DFT results

[PW91] KScHf2O6 (Pmm2): atomic volume = 14.5 Å3/atom
[PET-OMat-S (machine-learned potential)] KAg (P4/mmm): atomic volume = 35.5 Å3/atom
[optB88-vdW] Ru (Fm-3m): atomic volume = 14.0 Å3/atom; vs measured: Ru (P63/mmc): volume 13.55 Å³/atom (diffraction)
[PET-MAD-S 1.6 (machine-learned potential)] Hf2Te2H3F (Fmmm): atomic volume = 22.1 Å3/atom